Li2CaGeO4 (I-42m): calculated and measured properties

Lattice constant c
- experiment: 6.595 Å
- calculated, PBEsol: 6.562 Å

Lattice constant a
- experiment: 5.141 Å (diffraction)
- calculated, PBEsol: 5.126 Å

Volume
- experiment: 10.89 Å³/atom (diffraction)
- calculated, HSEsol: 10.53 Å³/atom
- calculated, PET-OMat-S (machine-learned potential): 11.3 Å³/atom
- calculated, PET-OMAD-S (machine-learned potential): 10.74 Å³/atom
- calculated, PBE: 11.3 Å³/atom
- calculated, r2SCAN+rVV10: 10.67 Å³/atom
- calculated, rigid-ion Morse (force field): 11.04 Å³/atom
- calculated, HSE06: 10.88 Å³/atom
- calculated, MACE-MPA-0 (machine-learned potential): 11.42 Å³/atom
- calculated, r2SCAN: 10.8 Å³/atom
- calculated, HSE06+D3: 10.38 Å³/atom
- calculated, PBEsol: 10.76 Å³/atom
- calculated, the RPA on the volume (on PBEsol's orbitals): 10.88 Å³/atom
- calculated, PBEsol+D3: 10.73 Å³/atom
- calculated, PW91: 11.22 Å³/atom